DFT results

1. α-CdIn$_{2}$Se$_{4}$: PBE+D3(BJ) atomic volume 28.7 Å³/atom
2. CoF2 (P42/mnm), -2.4% biaxial strain in the (001) plane: PET-OMat-S (machine-learned potential) atomic volume 11.8 Å³/atom [experimental value: unstrained CoF2 (P42/mnm): volume = 11.69 Å³/atom (diffraction)]
3. HfZr2GeO8 (C222): PBE (remark: doubtful: it includes the strain energy of another functional's geometry) heat of formation -2.95 eV per atom
4. Ti$_{8}$C$_{5}$ (No. 166), biaxial ε$_{∥}$ = -1.5%, (0001) plane: LDA calculated E$_{g}$ 0.00 eV
5. B$_{2}$NSb (No. 187), with the lattice vectors of B$_{2}$NAs: LDA density of electronic states g(E) within roughly 0.2 eV on either side of the Fermi level 0.067 states/eV per atom
6. ordered Ge$_{0.2}$Si$_{0.8}$C (No. 160): PBE heat of formation -0.13 eV per atom
7. Mo$_{3}$SnS$_{4}$Se$_{4}$ (No. 25): GFN1-xTB (tight binding) (remark: doubtful: it relaxed to a cell whose proportions differ from the given one's by over 8%) density of electronic states g(E) within roughly 0.4 eV on either side of the Fermi level 0.288 states/eV per atom
8. HfZr$_{2}$NbO$_{8}$ (No. 38): SevenNet-l3i5 (machine-learned potential) heat of formation -3.07 eV per atom